DFT results

Within HSE06@PBE, GeSiN2O (#4) is found to have a computed largest eigenvalue gap in the neighborhood of the Fermi level of 5.373 eV and a computed energy separation between the highest filled and lowest empty states of 5.373 eV.
Within r²SCAN, Y incorporated on the Zr sublattice (Y_Zr) in HfZrO4 (#119) (with 11.1% yttrium) (remark: doubtful: the cells may be in different spin or electronic states, so their differences needn't come from the stated change) is found to have a computed largest eigenvalue gap in the neighborhood of the Fermi level of 4.698 eV.
Within PBEsol, Nb incorporated on the Hf sublattice (Nb_Hf) in Mn2HfTiO6 (#146) (1 out of 4) is found to have a computed largest eigenvalue gap in the neighborhood of the Fermi level of 0.234 eV and a computed energy separation between the highest filled and lowest empty states of 0.060 eV.
Within HSE06@PBE, a neutral O interstitial in Ge2N2O (Cmc21) (30-atom cell) is found to have a computed largest eigenvalue gap in the neighborhood of the Fermi level of 3.686 eV and a computed energy separation between the highest filled and lowest empty states of 3.686 eV.
Within LAK, Mg4S3Te (#156) is found to have a computed largest eigenvalue gap in the neighborhood of the Fermi level of 2.081 eV and a computed energy separation between the highest filled and lowest empty states of 2.081 eV.
A neutral S-site vacancy (V_S) in Zn3SSeTe (#156) (24-atom supercell, +0.75% in-plane biaxial strain, (0001)-oriented in the ordered crystal's frame) was studied in LAK, where its computed largest eigenvalue gap in the neighborhood of the Fermi level equals 1.258 eV and its computed energy separation between the highest filled and lowest empty states equals 1.258 eV.
Within PBEsol, Al incorporated on the Si sublattice (Al_Si) in 3C-SiC (1 out of 27) (remark: doubtful: the moment doesn't fit the electron count, so bands are partly filled on this k-mesh) is found to have a computed largest eigenvalue gap in the neighborhood of the Fermi level of 1.167 eV and a computed energy separation between the highest filled and lowest empty states of 0.000 eV. When undoped SiC (β (cubic, diamond-type), F-43m) is measured, the band gap is 2.2 eV.
Within HSE06@PBE, Bi incorporated on the Sb sublattice (Bi_Sb) in Al4As3Sb (#25) (1 out of 4) is found to have a computed largest eigenvalue gap in the neighborhood of the Fermi level of 1.371 eV and a computed energy separation between the highest filled and lowest empty states of 1.371 eV.
Within WC, As incorporated on the S sublattice (As_S) in wurtzite MgS (#186) (with 6.25% arsenic) is found to have a computed largest eigenvalue gap in the neighborhood of the Fermi level of 2.126 eV and a computed energy separation between the highest filled and lowest empty states of 0.307 eV.
A neutral Mg-site vacancy (V_Mg) (site 3 of 3) in Mg5ZnO6 (#12) (24-site supercell) was studied in LDA, where its computed largest eigenvalue gap in the neighborhood of the Fermi level equals 3.585 eV and its computed energy separation between the highest filled and lowest empty states equals 0.000 eV.
S substituting for P in zinc-blende BP (F-43m) (1 in 16) was studied in PBEsol+D3(BJ), where its computed largest eigenvalue gap in the neighborhood of the Fermi level equals 1.211 eV and its computed energy separation between the highest filled and lowest empty states equals 0.000 eV. In experiments on undoped BP (zinc blende, F-43m), the band gap is 2.0 eV.
Within r2SCAN+rVV10, brucite-type H2CdO2 is found to have a computed largest eigenvalue gap in the neighborhood of the Fermi level of 2.098 eV and a computed energy separation between the highest filled and lowest empty states of 2.098 eV. When H2CdO2 (P-3m1) is measured, the band gap is 4.45 eV (nanostructure, 40 nm, optical absorption).
A neutral Cu-site vacancy (v_Cu) in sulvanite-type Cu3VSe4 (32-site supercell) was studied in PBEsol, where its computed largest eigenvalue gap in the neighborhood of the Fermi level equals 0.782 eV and its computed energy separation between the highest filled and lowest empty states equals 0.000 eV.
Within HSE06@PBE, InAl2N3 (P3m1) is found to have a computed largest eigenvalue gap in the neighborhood of the Fermi level of 1.655 eV and a computed energy separation between the highest filled and lowest empty states of 1.655 eV.
GeSi2N4 (P21/m) was studied in HSE06, where its computed largest eigenvalue gap in the neighborhood of the Fermi level equals 4.925 eV and its computed energy separation between the highest filled and lowest empty states equals 4.925 eV.
ZrSe2 (P-3m1) (under +0.75% of biaxial strain in the (0001) plane) was studied in vdW-DF-cx, where its computed largest eigenvalue gap in the neighborhood of the Fermi level equals 0.240 eV and its computed energy separation between the highest filled and lowest empty states equals 0.240 eV. Experimentally, unstrained ZrSe2 (P-3m1) has an optical gap of 1.2 eV (nominal composition, actually Se-deficient, optical measurements).
Within PBEsol, a neutral Si interstitial in diamond cubic Si (Fd-3m) (54-atom cell) is found to have a computed largest eigenvalue gap in the neighborhood of the Fermi level of 0.408 eV and a computed energy separation between the highest filled and lowest empty states of 0.000 eV. When undoped Si (diamond cubic, Fd-3m) is measured, the band gap is 1.1 eV.
HfSnSiGeO8 (#119) was studied in r²SCAN, where its computed largest eigenvalue gap in the neighborhood of the Fermi level equals 2.986 eV and its computed energy separation between the highest filled and lowest empty states equals 2.986 eV.
SnSiC2 (#156) was studied in PBE+D3, where its computed largest eigenvalue gap in the neighborhood of the Fermi level equals 1.680 eV and its computed energy separation between the highest filled and lowest empty states equals 1.680 eV.
Within PW91, Mg4SeTe3 (#115) is found to have a computed largest eigenvalue gap in the neighborhood of the Fermi level of 2.204 eV and a computed energy separation between the highest filled and lowest empty states of 2.204 eV.
Within HSE06, a neutral O vacancy (next to 2 Ti) in BaTiO3 (Pm) (30-atom cell) (remark: doubtful: the cells may differ in a second way, such as a distortion that only some of them made, so their differences needn't come from the stated change) is found to have a computed largest eigenvalue gap in the neighborhood of the Fermi level of 2.731 eV. As measured, undoped BaTiO3 (perovskite, P4mm) has a band gap of 3.3 eV (approximate).
Fe incorporated on the Pt sublattice (Fe_Pt) in tetragonal PtS (1 out of 16) was studied in PBEsol, where its computed largest eigenvalue gap in the neighborhood of the Fermi level equals 0.223 eV and its computed energy separation between the highest filled and lowest empty states equals 0.223 eV. In the lab, PtS (tetragonal, B17, P42/mmc) shows a band gap of 0.64 eV (polycrystal, thermal gap, p-type).
Within r2SCAN+D3(BJ), a neutral Se-site vacancy (V_Se) (site 2 of 5) in Cd6SSe5 (#8) (24-site supercell) is found to have a computed largest eigenvalue gap in the neighborhood of the Fermi level of 1.145 eV and a computed energy separation between the highest filled and lowest empty states of 1.145 eV.
InAlN2 (Cm) was studied in HSE06+D4, where its computed largest eigenvalue gap in the neighborhood of the Fermi level equals 1.896 eV and its computed energy separation between the highest filled and lowest empty states equals 1.896 eV. In the lab, Al0.5In0.5N (alloy, wurtzite, P63mc) shows an optical gap of 2.56 eV (film, sputtered on sapphire, degenerate n-type 10^20-10^21 cm-3, Burstein-Moss shifted).